Formula & Space group & System & Functional & Remark & Highest phonon wavenumber at q = 0 (without LO–TO splitting) [1/cm] & measured \\
\hline
delafossite copper indium oxide & - & - & SevenNet-0 (machine-learned potential) & without LO-TO splitting & 643 & highest zone-centre phonon = 678 cm⁻¹ (3-layer polytype, powder, Raman) \\
Ga$_3$YSc$_2$N$_6$ & #8 & - & PBE & without LO-TO splitting & 640 & - \\
boron antimonide & - & isolated sheet & PBEsol & without LO-TO splitting & 784 & - \\
InGa2PAs2 & P3m1 & - & GFN1-xTB (tight binding) & without LO-TO splitting & 332 & - \\
Hg$_3$S$_2$Se & #156 & under 4 GPa & Stillinger-Weber (force field) & without LO-TO splitting & 362 & - \\
ordered W$_{0.75}$Mo$_{0.25}$S$_2$ & #187 & -1.2% [0001] uniaxial strain & PBE+D3(BJ) & without LO-TO splitting & 468 & - \\
K$_3$IBr$_2$ & #164 & - & LDA & without LO-TO splitting & 159 & - \\
Ga$_2$Fe$_3$Cr$_3$ & #38 & - & SevenNet-l3i5 (machine-learned potential) & doubtful: it relaxed to a cell whose proportions differ from the given one's by over 8%; without LO-TO splitting & 296 & - \\
WO3 & P4/nmm & +3% uniaxial strain along [110] & PBEsol & without LO-TO splitting & 983 & - \\
niobium diselenide & - & isolated sheet, under an in-plane biaxial strain of +1.5% & GFN1-xTB (tight binding) & without LO-TO splitting & 251 & - \\
ordered Ge$_{0.9}$Si$_{0.1}$ & #119 & [001], [100] shear strain component = +1.2% & PBEsol & without LO-TO splitting & 389 & - \\
AgAu2 & Immm & - & EAM (force field) & without LO-TO splitting & 146 & - \\
ordered Nb$_{0.5}$Ta$_{0.5}$ & #123 & - & LDA & without LO-TO splitting & 198 & - \\
Pd$_3$PtTi$_4$Si$_8$ & #6 & - & PET-MAD-S 1.6 (machine-learned potential) & without LO-TO splitting & 477 & - \\
B2 CoFe & Pm-3m & -3% uniaxial strain along [110] & PBE & without LO-TO splitting & 255 & - \\
PbBrI & #216 & under 4 GPa & PET-OMAD-S+D3(BJ) (machine-learned potential) & without LO-TO splitting & 121 & - \\